Calculated properties

Calculations on Gd4As3 (I-43d) with r2SCAN+rVV10 yield a density of 8.38 g/cm3, an energy relative to competing phases of 3 meV atom⁻¹, an atomisation energy per atom of 5.27 eV per atom and a total density of states (TDOS) at E_F of 0.13 per eV per atom.

With r2SCAN, we obtain for Y4GeS3(01-18) surface (R-3m) a r2SCAN-calculated energy of nondissociative adsorption of NH3 of -0.97 eV.

Calculations on Zr3YN4(1 0 0) surface (Pm-3m) with BEEF-vdW, on RPBE's structures yield a ΔE_ads of O* (DFT, BEEF-vdW) of -1.51 eV.

Calculations on MgSr3Te4 (P4/mmm) with HSE06 yield a calculated E_gap of 2.14 eV.

With r2SCAN, we obtain for the (1 1 0) surface of vysotskite (palladium monosulfide) a surface formation energy of 0.98 J/m2.

With r2SCAN, we obtain for BeHg3Te4 (P-43m) an optical dielectric constant calculated with r2SCAN of 11.57.

Calculations on Ag2MnSnTe4 (I-42m) with r2SCAN yield a magnetic moment of 0.00 μB/atom.

Calculations on In2TeSe2 (I4_1md) with HSEsol yield a calculated E_gap of 2.18 eV.

Calculations on ZnY2O4 (C2/m) with r2SCAN yield a magnetic moment of 0.00 μB/atom.

Calculations on Bi3Ag (Imm2) with rev-vdW-DF2 yield an exfoliation energy (E_exf) of 52.63 meV/Å².

Calculations on MoBi7Sb24S48 (Cm) with r2SCAN+rVV10 yield a compression modulus of 33 GPa.

Calculations on NbTi5C3 (C2/m) with r2SCAN yield a magnetic moment of 0.00 μB/atom.

Calculations on BaAs3 (C2/m) with r2SCAN yield a heat of formation of -0.78 eV per atom.

Calculations on brownmillerite Sr2In2O5 (Ima2) with G0W0 with spin-orbit coupling yield a calculated E_gap of 2.87 eV.

Calculations on Dy3WO6(BO3) (P63) with r2SCAN (remark: 4f levels left out) yield a calculated E_gap of 3.79 eV.

Calculations on Al8Ga8Ag16Se31S (P1) with HSEsol yield a calculated E_gap of 1.81 eV.

With r2SCAN+rVV10, we obtain for NiIrCl6 (C2) a V/N of 21.6 Å^3/atom.

With r2SCAN, we obtain for Ta as a dilute alloying solute in CsCl-type ruthenium monosilicide a Ta solution enthalpy of -0.56 eV, an enthalpy of dissolution per Ta atom at saturation of 0.54 eV and a ΔV per Ta atom of 8.0 Å^3.

Calculations on In2Ge2Te (R-3m) with r2SCAN+rVV10 yield a magnetic moment of 0.00 μB/atom.

With the study of adsorption in HSE06+D4 (starting from r2SCAN's structures), we obtain for BeZnTe2(1 1 2) surface (P-4m2) a hydrogen adsorption energy E_ads at the HSE06-D4 level of 1.41 eV.

Calculations on LaNi2ZnAl4 (Immm) with r2SCAN yield a heat of formation of -0.57 eV per atom.

Calculations on MoSc23Se24S24 (P1) with HSEsol yield a V/N of 20.2 Å^3/atom.

With r2SCAN+rVV10, we obtain for L12 Ni3Mn (Pm-3m) a magnetic moment of 1.39 μB/atom. In experiments on Ni3Mn (Pm-3m), the saturation moment per atom is 1.1 μB (Cu3Au type, 0 K, ordered).

With r2SCANh, we obtain for In16PbSr15O40 (P1) a magnetic moment of 0.00 μB/atom.

With an estimate of Ce³⁺'s light (PBEsol ΔSCF and a learned potential's force constants), we obtain for Gd4CaO7 (P-1) a Ce(III) luminescence Stokes shift (est.) of 0.31 eV and an estimated spectral width of each of the two luminescence bands of trivalent cerium at 300 K of 233 meV.

With r2SCAN+rVV10, we obtain for BiIn2Sb (I-42d) an elongation of the equilibrium crystal shape of 1.02, an equilibrium crystal shape (ECS) flatness of 1, a mean specific surface energy of the Wulff polyhedron of 0.50 J/m2, an E_f of a 5 nm nanoparticle of 0.025 eV per atom, a sphericity of the equilibrium crystal shape of 0.94 and a {001} Wulff area fraction of 1.3 %.

Calculations on ScSb3Se6 (P21/m) with r2SCAN+rVV10 yield a density of 5.50 g/cm3, an energy relative to competing phases of 58 meV atom⁻¹ and an atomisation energy per atom of 3.52 eV per atom.

With HSE06, we obtain for CdBeGe2P4 (I-4) a hole Fermi surface complexity factor (HSE06) of 1.2, a smallest principal hole effective mass (HSE06) of 0.42 m0, a largest principal hole effective mass (HSE06) of 0.46 m0, a minimum same-k energy spacing between the topmost valence band and the next near the valence band maximum in HSE06 of 0.06 eV, an assured HSE06 complexity factor for holes of 1.2 and an assured HSE06 hole DOS effective mass of 0.49 m0.

Calculations on SnMg2GeP4 (I-4) with r2SCANh yield a calculated smallest valence-to-conduction band separation at the same k-point of 2.35 eV, a calculated band-gap energy (incl. SOC) of 2.34 eV, a density of 3.23 g/cm3 and an energy relative to competing phases of 6 meV atom⁻¹.

Calculations on alpha-dimanganese silicate with r2SCAN+U+rVV10 yield a density of 4.16 g/cm3 and an energy relative to competing phases of -26 meV atom⁻¹. Measurements on it find a density of 4.11 g/cm³ (tephroite).

Calculations on the (131) surface of Bi2TeO6 (Cmce) with G0W0 from r2SCAN, with the vacuum from r2SCAN (remark: about 1.8 eV less on a face of like energy; the crystal distorts in a learned potential) yield a depth of the G0W0 quasiparticle conduction band edge below the vacuum level of 4.66 eV and an ionisation potential of the most stable crystal face from one-shot GW of 7.87 eV.

With r2SCAN, we obtain for the (021) surface of Hf2Cu2Ga3 (Cmcm) a surface formation energy of 1.77 J/m2.